orthorhombic calcium magnesium silicide (CaMgSi) in Pnma, no. 62 | SCAN | V/N 23 Å3/atom; vs expt.: volume 22.68 Å³/atom (100 K, diffraction)
Ba3Sr2Ti5O15 in C2/m | MS2 | V/N 12 Å3/atom
CsCl-type cesium iodide in Pm-3m, no. 221 | PBE0 | V/N 50 Å3/atom; vs expt.: volume 47.62 Å³/atom (diffraction)
monoclinic Nb<sub>3</sub>Se<sub>5</sub>Cl<sub>7</sub> in P2<sub>1</sub>/m, no. 11 | MS2 | V/N 28 Å3/atom; vs expt.: volume 24.81 Å³/atom (diffraction)
chalcopyrite cadmium silicon arsenide | OFR2 | V/N 24 Å3/atom
rock-salt MnO in Fm-3m | PBE+U | V/N 11 Å3/atom; vs expt.: volume 10.96 Å³/atom (diffraction)
Fe3Al2Si4 in Cmcm | rVV10 | V/N 13 Å3/atom; vs expt.: volume 12.81 Å³/atom (293 K, diffraction)
In4(P2S6)3 in P21/c | vdW-DF-cx | V/N 22 Å3/atom; vs expt.: volume 22.39 Å³/atom (diffraction)
orthorhombic Tb<sub>4</sub>GaSbS<sub>9</sub> in Aea2, no. 41 | LAK | V/N 23 Å3/atom; vs expt.: volume 21.94 Å³/atom (293 K, diffraction)
orthorhombic iron diselenide | MS2 | V/N 16 Å3/atom; vs expt.: volume 16.52 Å³/atom (198 K, diffraction)
rhombohedral barium chromate(V) (Ba<sub>3</sub>Cr<sub>2</sub>O<sub>8</sub>) in R-3m, no. 166 | B3LYP | V/N 16 Å3/atom; vs expt.: volume 15.68 Å³/atom (296 K, diffraction)
cubic Laves phase LuIr<sub>2</sub> | r2SCANh | V/N 17 Å3/atom; vs expt.: volume 17.30 Å³/atom (diffraction)
monazite-type strontium selenate | HSE06+D3 | V/N 14 Å3/atom; vs expt.: volume 14.52 Å³/atom (diffraction)
alpha-cobalt in P6<sub>3</sub>/mmc, no. 194 | AM05 | V/N 10 Å3/atom; vs expt.: volume 11.07 Å³/atom (diffraction)
orthorhombic Ba<sub>3</sub>Tb<sub>2</sub>P<sub>4</sub>S<sub>16</sub> in Pbcn, no. 60 | rev-vdW-DF2 | V/N 25 Å3/atom; vs expt.: volume 24.74 Å³/atom (293 K, diffraction)
rock-salt lanthanum antimonide | PBE+D3 | V/N 34 Å3/atom; vs expt.: volume 34.17 Å³/atom (diffraction)
ZnB12O24H10 in P21/c | r2SCANh | V/N 9 Å3/atom; vs expt.: volume 8.94 Å³/atom (296 K, diffraction)
siderite (iron carbonate) | GGA-PBE | V/N 10 Å3/atom; vs expt.: volume 9.75 Å³/atom (diffraction)
monazite-type europium phosphate | r2SCAN+rVV10 | V/N 12 Å3/atom; vs expt.: volume 11.57 Å³/atom (diffraction)
manganese metasilicate clinopyroxene | revTPSS | V/N 12 Å3/atom; vs expt.: volume 11.39 Å³/atom (diffraction)
vacancy-ordered double perovskite rubidium hexabromostannate in Fm-3m, no. 225 | GGA-PBEsol | V/N 33 Å3/atom
o-Ni<sub>4</sub>B<sub>3</sub> | GGA-PBEsol | V/N 8 Å3/atom; vs expt.: volume 8.36 Å³/atom (diffraction)
orthorhombic Cs<sub>2</sub>HgSn<sub>3</sub>Se<sub>8</sub> in P2<sub>1</sub>2<sub>1</sub>2<sub>1</sub>, no. 19 | r2SCAN+D3 | V/N 34 Å3/atom; vs expt.: volume 33.20 Å³/atom (293 K, diffraction)
gallium antimonide-I | PBE+D3 | V/N 29 Å3/atom